Compound; Symmetry; System; Method; Computed band gap [eV]; measured
PbWS₂Se₂; Cm; -; r2SCAN; 0.00; -
W₂Mo₂Se₇Te; Cm; -; HSE06@PBE; 1.32; -
CoCuAl5; Cm; +1% biaxial strain in the (010) plane; PBE; 0.00; -
WMoS2Se2; Pm; -; r²SCAN+rVV10; 0.87; WMoS2Se2 (alloy, P63/mmc): optical gap 1.74 eV (nanostructure, UV-Vis absorbance)
Fe₃PdPt₃Ni₅; Pmmm; -; revPBE; 0.00; -
lithium lead iodide; Pm3̄m; -; GW (G0W0 from PBE); 2.14; -
Zn₃GeO₄; R3m; (0001) biaxial strain, ε∥ = +1.5%, ε⊥ = 0; r²SCAN+rVV10; 0.45; -
ordered PbS₀.₂Te₀.₈; I4/mmm; -; PBEsol; 0.29; -